First-principles data

reidite (ZrSiO4) (I41/a) was studied in rigid-ion Morse (force field), where its volume equals 10 Å³ per atom. When it is measured, the volume is 9.81 Å³/atom (diffraction). Within rVV10, C4H16Cl6N2Pt (Immm) (pressurized to 8 GPa) (remark: doubtful) is found to have a hole mass (harmonic mean over directions) of 3.281 m_e. Within MACE-MPA-0 (machine-learned potential), LaTiAl2O6 (P-3m1) is found to have a shear modulus (Hill average) of 55.73 GPa, a Young's modulus (Hill average) of 149.1 GPa, an elastic constant C11 of 184.4 GPa, an elastic constant C12 of 114.0 GPa, an elastic constant C13 of 144.5 GPa and an elastic constant C33 of 242.0 GPa. Within PBEsol, ordered Sn0.5Ge0.5Sc2Se4 (R3m) is found to have an onset of strong absorption (10 per μm) of 1.098 eV, a reflectance at 589 nm of 38.24 %, a refractive index at 589 nm of 3.576, an extinction coefficient at 589 nm of 1.490, a refractive index at 193 nm of 1.145 and an extinction coefficient at 193 nm of 1.824. InGaAl4Sb4As2 (Cm) was studied in PET-OMAD-S (machine-learned potential), where its formation energy equals -0.2 eV per atom. Within mBJ, GeO2 (Ama2) is found to have a median energy of the optical transitions of 13.49 eV. MnAuLi intermetallic (I4mm) was studied in LDA, where its density of states within about 0.2 eV of the Fermi level equals 0.401 states/eV per atom, its mean Fermi velocity equals 5.229 10⁵ m/s, its spin polarisation near the Fermi level equals -27.69 % and its largest spin moment on one atom equals 3.600 μB. Within TM, Hf4Ag3AuCu16 intermetallic (P-43m) (pressurized to 1.5 GPa) is found to have a calculated band gap of 0.0 eV. Ba3Sr2PbO6 (C2) was studied in HSE06, where its volume equals 19 Å³ per atom. Within r2SCAN, Ru2NiAl (Fm-3m) is found to have a lattice constant a of 5.883 Å, a density of 9.391 g/cm³, a mean distance to the nearest neighbour of 2.547 Å, a shortest distance from Ni to its first shell of neighbours of 2.547 Å and a longest distance from Ni to its first shell of neighbours of 2.547 Å. tantalum nickel silicide (Ta2NiSi3) (Fmmm) (using the Zr2NiSi3 cell parameters) was studied in r2SCAN, where its mean distance to the nearest neighbour equals 2.365 Å and its mean distance from the Ta site to its 12 nearest neighbours equals 2.897 Å. Within SevenNet-l3i5 (machine-learned potential), zirconium palladium silicide (Zr2PdSi2) (P4/mbm) is found to have a formation energy of -0.9 eV per atom.